TiInN2 [C2/m] by MACE-MPA-0 (machine-learned potential) => lowest optical phonon at the zone centre (negative if imaginary) 88.69 cm⁻¹
cubic strontium titanium trioxide, -1% (001) biaxial strain by DFT-PBE => lowest optical phonon at the zone centre (negative if imaginary) -160.2 cm⁻¹, mean electronic relative permittivity 6.306; vs experimental value: unstrained SrTiO3 (cubic perovskite, Pm-3m): electronic permittivity 5.1 (single crystal, ellipsometry)
Pb3GeSi6 [R3m] by PET-MAD-S 1.6 (machine-learned potential) => lowest optical phonon at the zone centre (negative if imaginary) 29.49 cm⁻¹
CoNi2Ge6 [Immm] by PET-OMat-S (machine-learned potential) => lowest optical phonon at the zone centre (negative if imaginary) 91.26 cm⁻¹
CdHgSeTe [P3m1] by DFT-PBEsol => lowest optical phonon at the zone centre (negative if imaginary) 24.01 cm⁻¹
WMo2 [P-3m1], +1.2% (0001) biaxial strain by DFT-PBEsol => lowest optical phonon at the zone centre (negative if imaginary) 170.8 cm⁻¹
L10 iron palladium [P4/mmm], at a pressure of 10 GPa by MEAM (force field) => lowest optical phonon at the zone centre (negative if imaginary) 147.1 cm⁻¹
titanium monosilicide [Cmmm], +4.5% biaxial strain parallel to (001), zero out-of-plane strain by DFT (LDA) => lowest optical phonon at the zone centre (negative if imaginary) 89.16 cm⁻¹
Ga2PAs [P3m1], -3% (10-10) biaxial strain by DFT-PBE => lowest optical phonon at the zone centre (negative if imaginary) 55.61 cm⁻¹
hafnium zirconate [P-421m] by DFT-PBEsol => lowest optical phonon at the zone centre (negative if imaginary) 91.82 cm⁻¹, mean electronic relative permittivity 4.939, long-wavelength refractive index (mean over directions) 2.222, birefringence (extraordinary less ordinary index) 0.136
Sc2BiFeO6 [Cm] by PET-OMat-S (machine-learned potential) => lowest optical phonon at the zone centre (negative if imaginary) 67.85 cm⁻¹
In2Ag3Ge2 [C2/m] by DFT (LDA) (remark: doubtful: it relaxed to a cell whose proportions differ from the given one's by over 8%) => lowest optical phonon at the zone centre (negative if imaginary) 32.80 cm⁻¹
Al4TeSe2S, 2D sheet, εyy = +4%, other strain components zero, y in-plane and ⊥ shortest lattice vector by PET-OMAD-S+D3(BJ) (machine-learned potential) => lowest optical phonon at the zone centre (negative if imaginary) 52.86 cm⁻¹
Ge2SSe3 [C2], under uniaxial strain of -1.6% in the [001] direction by DFT-PBE => lowest optical phonon at the zone centre (negative if imaginary) 46.81 cm⁻¹, mean electronic relative permittivity 6.892, long-wavelength refractive index (mean over directions) 2.625
Cu3Au-type ZrIr3, -0.5% (001) biaxial strain by DFT-PBE => lowest optical phonon at the zone centre (negative if imaginary) 134.8 cm⁻¹
In4Al2P3As3 [Pmm2] by PET-OMat-S (machine-learned potential) => lowest optical phonon at the zone centre (negative if imaginary) 44.20 cm⁻¹